Calculated properties

Formula & Symmetry & Case & Functional & Remark & Result & lab value \\
\hline
YGaSi2 & #123 & - & DFT-PBEsol & - & bulk modulus 88 GPa & - \\
Ba2Co3Rh3Pb4 & #191 & superlattice with 2/2 periodicity & DFT-PBEsol & - & density of states within about 0.4 eV of the Fermi energy 0.930 states/eV per atom; spin polarization near the Fermi level -36.64 %; largest local spin magnetic moment μ_spin 0.522 μ_B & - \\
ordered Ga0.5Al0.5P0.25As0.75 & #25 & - & DFT-HSE06 & - & theoretical E_gap 1.98 eV & - \\
Ti2FeCoNi2GaAl & #25 & superlattice with 1/1 periodicity & PBEsol+DMFT & - & largest long-lived d-shell local moment in the paramagnetic state 0.528 μ_B; largest instantaneous d-electron local moment 1.744 μ_B; effective mass enhancement 1.530 & - \\
LaPdGe2 & #63 & - & mBEEF & - & theoretical E_gap 0.00 eV & - \\
PtAu5 & #123 & - & DFT-r2SCAN & - & cell volume per atom 17.2 Å^3/atom & - \\
Ti3Zn & #221 & - & DFT-HSE06 & - & theoretical E_gap 0.00 eV & - \\
beta-molybdenum digermanide & - & - & PBEsol+DMFT & - & largest long-lived d-shell local moment in the paramagnetic state 0.000 μ_B; largest instantaneous d-electron local moment 1.711 μ_B; effective mass enhancement 1.069 & - \\
Ru2CoNi2Al3 & #160 & - & DFT (LDA) & doubtful: it includes the strain energy of another functional's geometry & formation energy from the elements -0.47 eV/atom & - \\
boron monoselenide & - & atomically thin sheet, bilayer, 180° twist, Se above a hollow site & HISS & - & E_vac − E_CBM 2.63 eV & - \\
3R-MoS2 & R3m & - & BEEF-vdW & - & cell volume per atom 19.5 Å^3/atom & volume 17.68 Å³/atom (diffraction) \\
Ca2Mg4Se3S3 & P2/m & 1 + 1 superlattice & DFT (LDA) & doubtful: it includes the strain energy of another functional's geometry & formation energy from the elements -1.75 eV/atom & - \\
NbNi3 & #194 & - & r2SCAN+rVV10 & - & density of states within about 0.4 eV of the Fermi energy 0.565 states/eV per atom & - \\
ordered LaAuAl0.5In0.5Ga2 & #25 & superlattice with 2/2 periodicity & HISS & - & cell volume per atom 21.2 Å^3/atom & - \\
Ni4SnBiSb2 & #25 & superlattice with 2/2 periodicity & PET-OMat-S (machine-learned potential) & - & formation energy from the elements -0.08 eV/atom & - \\
LaZrMn4 & F-43m & 1 + 1 superlattice & SOGGA & - & magnetic moment 1.11 μB per atom & - \\
Cr2As & #225 & - & DFT-HSE06 & not the ground state & theoretical E_gap 0.00 eV & - \\
K2BiSbS2Te2 & #6 & superlattice with 1/1 periodicity & MACE-MPA-0 (machine-learned potential) & - & elastic Debye temperature θD 169.7 K & - \\
zinc-blende indium nitride & - & - & DFT (LDA) & - & bulk modulus 147 GPa & InN (wurtzite, P63mc): bulk modulus 144 GPa (X-ray diffraction) \\
Sb2S2Te & - & atomically thin sheet, double layer, interlayer rotation 180°, S–S eclipsed across the interface & HSE06+D3 & - & theoretical smallest valence-to-conduction band gap at the same k-point 1.540 eV; interlayer binding energy Eb of the two sheets 0.138 J/m^2 & - \\
Ti2CuZn3 & #166 & - & DFT-PBEsol & - & formation energy from the elements -0.20 eV/atom & - \\
La2Rh4Si4ON & #123 & superlattice with 1/1 periodicity & SCAN & - & theoretical E_gap 0.00 eV & - \\
MgIrRuCoC & #47 & superlattice with 1/1 periodicity & DFT (LDA) & - & density of states within about 0.4 eV of the Fermi energy 0.809 states/eV per atom & - \\
Fr2PtH2 & #139 & - & vdW-DF2 & doubtful & hole effective mass (harmonic mean over directions) 3.264 mₑ & - \\
Sc4Mn4Si3Ge & Pm & - & r2SCAN+rVV10 & - & magnetic moment 1.12 μB per atom & - \\
ordered Hg0.5Cd0.5S0.5Te0.25Se0.25 & #160 & superlattice with 2/2 periodicity & DFT-HSE06 & - & theoretical E_gap 0.00 eV & - \\
Cd5Y & Cmmm & - & DFT-r2SCAN & - & density of states within about 0.4 eV of the Fermi energy 0.424 states/eV per atom & - \\
lutetium & #194 & - & DFT-r2SCAN & - & cell parameter a 3.505 Å; c-axis lattice parameter 5.451 Å; density 10.02 g cm⁻³; mean nearest-neighbour distance 3.394 Å; average distance from Lu to its 12 nearest neighbors 3.450 Å & a = 3.505, c = 5.549 Å (α, hP2, 298 K), density 9.74 g/cm³ (hcp, 298 K) \\
V2CoNiSi2 & P-3m1 & 2 + 2 superlattice & DFT-PBEsol & - & density of states within about 0.4 eV of the Fermi energy 0.968 states/eV per atom & - \\
AgCuCdSnSe2S2 & #81 & superlattice with 2/2 periodicity & MACE-MPA-0 (machine-learned potential) & - & bulk modulus 48 GPa & - \\
zircon-type lutetium orthovanadate & #141 & - & DFT-r2SCAN & - & formation energy from the elements -3.28 eV/atom & - \\
ordered Cs1.5Rb0.5KAs & #156 & - & DFT-PBEsol & - & cell volume per atom 41.9 Å^3/atom & - \\